First-principles data

Task: estimate the r²SCAN result for rhombohedral lithium rhodium arsenide Li3Rh4As (R-3m).
Answer: line resistivity at 8 nm linewidth and 300 K (square cross-section, r2SCAN) 23.4 uOhm cm

Q: What does HSE06 give for monoclinic CdSiO3 (cadmium metasilicate) (C2/c)?
A: The calculated E_gap is 4.46 eV.
In the lab, CdSiO3 (P21/c) shows a band gap of 5.1 eV (powder, 10 K, synchrotron UV-VUV luminescence excitation edge).

Q: What does linear response in r2SCAN give for orthorhombic yttrium technetium silicide YTc3Si2 (Cmcm) (spin-orbit: if heavy)?
A: The λe-ph is 0.56.

Q: What does PBEsol give for the (20-21) surface of VCoB (P-62m)?
A: The surface energy γ is 3.31 J/m^2.

Q: What does isotropic Eliashberg theory in r2SCAN give for hexagonal lithium cobalt silicide Li2CoSi3 (P63/mmc) (spin-orbit: if heavy)?
A: The isotropic Eliashberg Tc (r2SCAN, SOC-corrected where applicable) is 0.4 K.

Task: estimate the r²SCAN result for tetragonal samarium iridium oxide Sm2IrO6 (I41/a).
Answer: density 7.89 g/cc, formation energy with respect to competing phases 90 meV/atom and density of states at the Fermi level 0.00 per eV per atom

Task: estimate the PBEsol result for the (221) face of cubic Ti-W-Re compound Ti2WRe (Fm-3m).
Answer: surface energy γ 2.88 J/m^2

Task: estimate the r2SCAN+rVV10 result for monoclinic SbOF (antimony(III) oxide fluoride) (P21/c).
Answer: calculated E_gap 3.61 eV